DFT results

CaTiPd2 (P4/mmm); MS2; density of states within about 0.2 eV of the Fermi level: 0.712 states/eV per atom
SnNi<sub>3</sub> (I4/mmm, No. 139); DFT-LDA; density of states within about 0.2 eV of the Fermi level: 0.629 states/eV per atom; mean Fermi velocity: 4.072 10⁵ m/s
CaC6 (R-3m); r²SCAN+SOC; density of states within about 0.2 eV of the Fermi level: 0.192 states/eV per atom
Sn<sub>2</sub>Ca<sub>2</sub>SiP (P4mm, No. 99); mBEEF; density of states within about 0.2 eV of the Fermi level: 0.362 states/eV per atom
PbPdPt (C2/m, No. 12); r²SCAN+SOC; density of states within about 0.2 eV of the Fermi level: 0.363 states/eV per atom
NbW4Mo (C2/m), at 2 GPa; r2SCAN meta-GGA; density of states within about 0.2 eV of the Fermi level: 0.373 states/eV per atom
GaInPSb (R3m, No. 160); WC; density of states within about 0.2 eV of the Fermi level: 0.142 states/eV per atom
SnNi<sub>2</sub>Zr<sub>2</sub> (Cmmm, No. 65), +1.5% (010) biaxial strain, out-of-plane dimension fixed; r²SCAN+SOC; density of states within about 0.2 eV of the Fermi level: 0.610 states/eV per atom; energy relative to the unstrained cell: 6.855 meV/atom; mean in-plane stress, positive in tension: 4.032 GPa
AlGa<sub>2</sub>PSb<sub>2</sub> (P3m1, No. 156), biaxially strained by -1% in the (10-10) plane; WC; density of states within about 0.2 eV of the Fermi level: 0.043 states/eV per atom
Mg2CoZn2Hg (C2/m); DFT (PBEsol); density of states within about 0.2 eV of the Fermi level: 0.505 states/eV per atom; shear modulus (Hill average): 46.76 GPa; Young's modulus (Hill average): 120.1 GPa; Poisson's ratio (Hill average): 0.284; longitudinal speed of sound in a polycrystal: 4.531 km/s; transverse speed of sound in a polycrystal: 2.489 km/s
W<sub>5</sub>Ta (Cmmm, No. 65), ε_[001] = -3.6%, uniaxial; r²SCAN+D3(BJ); density of states within about 0.2 eV of the Fermi level: 0.327 states/eV per atom; energy relative to the unstrained cell: 24.89 meV/atom; uniaxial stress, positive in tension: -13.94 GPa
La3In2Al (P-3m1); r²SCAN+SOC; density of states within about 0.2 eV of the Fermi level: 0.399 states/eV per atom
SnTiTe<sub>4</sub> (P3m1, No. 156); HSE06+D3(BJ); density of states within about 0.2 eV of the Fermi level: 0.309 states/eV per atom; shear modulus (Hill average): 18.79 GPa; Young's modulus (Hill average): 48.41 GPa; elastic constant C11: 83.08 GPa; elastic constant C12: 30.33 GPa; elastic constant C13: 20.37 GPa
CuNiBa<sub>2</sub>As<sub>2</sub> (P-6m2, No. 187), in the Ba<sub>2</sub>NiAuAs<sub>2</sub> lattice; r2SCAN meta-GGA; density of states within about 0.2 eV of the Fermi level: 0.508 states/eV per atom; spin polarisation near the Fermi level: -43.38 %; largest spin moment on one atom: 0.273 μB; Drude plasma energy (mean over directions): 2.624 eV; Drude plasma energy (in the basal plane): 3.209 eV; resistivity times mean free path, ρλ (mean over directions): 27.03 10⁻¹⁶ Ω m²
CuRuNb<sub>2</sub> (Cmmm, No. 65); DFT (PBEsol); density of states within about 0.2 eV of the Fermi level: 0.849 states/eV per atom; mean Fermi velocity: 4.540 10⁵ m/s; shear modulus (Hill average): 62.19 GPa; Young's modulus (Hill average): 170.3 GPa; Drude plasma energy (mean over directions): 6.145 eV; resistivity times mean free path, ρλ (mean over directions): 7.154 10⁻¹⁶ Ω m²
CoRhFeSi (F-43m, No. 216), ε_[001] = +1%, uniaxial; HSE12s; density of states within about 0.2 eV of the Fermi level: 0.120 states/eV per atom; spin polarisation near the Fermi level: 100 %; largest spin moment on one atom: 3.696 μB; energy relative to the unstrained cell: 0.684 meV/atom; uniaxial stress, positive in tension: 1.790 GPa
Ta2Ti3C2N3 (P3m1); r2SCAN meta-GGA; density of states within about 0.2 eV of the Fermi level: 0.468 states/eV per atom; spin polarisation near the Fermi level: 46.46 %; largest spin moment on one atom: 0.548 μB
YAl2 (P6/mmm); TM; density of states within about 0.2 eV of the Fermi level: 0.402 states/eV per atom; mean Fermi velocity: 5.887 10⁵ m/s
rock-salt gallium telluride; DFT (PBEsol); density of states within about 0.2 eV of the Fermi level: 0.388 states/eV per atom; mean Fermi velocity: 11.75 10⁵ m/s
CuZnV<sub>3</sub> (I4mm, No. 107); r2SCAN meta-GGA; density of states within about 0.2 eV of the Fermi level: 0.627 states/eV per atom; Drude plasma energy (mean over directions): 3.483 eV; Drude plasma energy (in the basal plane): 3.822 eV; Drude plasma energy (along c): 2.681 eV; resistivity times mean free path, ρλ (mean over directions): 13.37 10⁻¹⁶ Ω m²; resistivity times mean free path, ρλ (in the basal plane): 11.25 10⁻¹⁶ Ω m²
Cu<sub>2</sub>SbTe (Amm2, No. 38); r2SCAN meta-GGA; density of states within about 0.2 eV of the Fermi level: 0.380 states/eV per atom; mean Fermi velocity: 7.886 10⁵ m/s; Drude plasma energy (mean over directions): 6.137 eV; resistivity times mean free path, ρλ (mean over directions): 12.43 10⁻¹⁶ Ω m²
cubic antiperovskite manganese copper nitride; BEEF-vdW (remark: not the ground state); density of states within about 0.2 eV of the Fermi level: 0.698 states/eV per atom; spin polarisation near the Fermi level: 11.02 %; largest spin moment on one atom: 3.146 μB [measured: Mn3CuN (tetragonal, P4/mmm): ordered moment = 1.12 μB (for Mn, Mn III site, approximate)]
Ga3BN3As (P3m1); r²SCAN-L; density of states within about 0.2 eV of the Fermi level: 0.125 states/eV per atom
GaFe<sub>3</sub> (Immm, No. 71), ε_[010] = +2%, uniaxial; HSE06 hybrid DFT; density of states within about 0.2 eV of the Fermi level: 0.364 states/eV per atom; spin polarisation near the Fermi level: -39.74 %; largest spin moment on one atom: 3.136 μB; energy relative to the unstrained cell: 1.122 meV/atom; uniaxial stress, positive in tension: 1.505 GPa [measured: unstrained GaFe3 (Fm-3m): ordered moment = 2.5 μB (for Fe)]
L12 ZrPt3 (Pm-3m); MS-B86bl; density of states within about 0.2 eV of the Fermi level: 0.128 states/eV per atom
IrTiGe (P-6m2, No. 187), ε_[0001] = +1.5%, uniaxial; v2-sregTM; density of states within about 0.2 eV of the Fermi level: 0.733 states/eV per atom; mean Fermi velocity: 3.826 10⁵ m/s
InZr<sub>6</sub>Si (Pm-3, No. 200); rSCAN; density of states within about 0.2 eV of the Fermi level: 1.254 states/eV per atom
AlIn<sub>2</sub>NAs<sub>2</sub> (P3m1, No. 156); DFT-LDA; density of states within about 0.2 eV of the Fermi level: 0.118 states/eV per atom
Al<sub>2</sub>Fe<sub>2</sub>La<sub>2</sub>C (C2/m, No. 12), biaxially strained by +1.6% in the (001) plane; MS-PBEl; density of states within about 0.2 eV of the Fermi level: 0.663 states/eV per atom; energy relative to the unstrained cell: 4.336 meV/atom; mean in-plane stress, positive in tension: 2.256 GPa
AgAuZr<sub>4</sub> (P4/mmm, No. 123); DFT (PBEsol); density of states within about 0.2 eV of the Fermi level: 0.596 states/eV per atom; shear modulus (Hill average): 43.43 GPa; Young's modulus (Hill average): 116.5 GPa; elastic constant C11: 178.5 GPa; elastic constant C12: 70.35 GPa; elastic constant C13: 113.4 GPa
NiAs-type SnPt, biaxially strained by -1.5% in the (0001) plane; HSE06 hybrid DFT; density of states within about 0.2 eV of the Fermi level: 0.297 states/eV per atom; mean Fermi velocity: 12.55 10⁵ m/s; energy relative to the unstrained cell: 8.153 meV/atom; mean in-plane stress, positive in tension: -4.125 GPa
ZrCuSn (P63mc), +0.5% biaxial strain in the (0001) plane; HSE06 hybrid DFT; density of states within about 0.2 eV of the Fermi level: 0.369 states/eV per atom; energy relative to the unstrained cell: 0.647 meV/atom; mean in-plane stress, positive in tension: 1.200 GPa